Simulation summary

Compound	Symmetry	System	Functional	Cell volume per atom [Å^3/atom]	experiment
Cd4SSe2Te	Amm2	-	Stillinger-Weber (force field)	28.4	-
KLiSbTl	No. 160	-	DFT (r2SCAN)	32.3	-
AsAt3P2Sr6	No. 12	-2% uniaxial strain along [100]	DFT (r2SCAN)	36.2	-
TaWSi2C4	P3m1	-	DFT (PBEsol)	11.7	-
In7P2As4Sb	R3m	at 4 GPa	N12	26.4	-
PdWS2Se2	C2/m	-	rVV10	20.7	-
B6Hf2Ta	No. 191	-	DFT (PBEsol)	9.5	-
O7Sc2Sr3	No. 139	-0.75% biaxial strain in the (001) plane	SOGGA	14.1	-
C2HfSi	No. 156	-	PET-OMat-S (machine-learned potential)	13.3	-
Pb2SnTiO6	P4/mmm	-	SevenNet-0+D3(BJ) (machine-learned potential)	13.1	-
Pb4Po3Te	No. 221	-	PET-MAD-S 1.6 (machine-learned potential)	36.7	-
Al4B2InN7	No. 160	-	DFT (r2SCAN)	9.8	-
Sr8Ir4CoPt3	R3m	-	DFT (PBEsol)	31.8	-
Al2GeTe	No. 122	at 4 GPa	SCAN	25.1	-
SrNiGa2	Cmcm	-	SevenNet-l3i5 (machine-learned potential)	21.1	-
V2O5	P-1	-	r2SCAN+D3(BJ)	12.9	V2O5 (Pmmn): volume 12.80 Å³/atom (292 K, diffraction)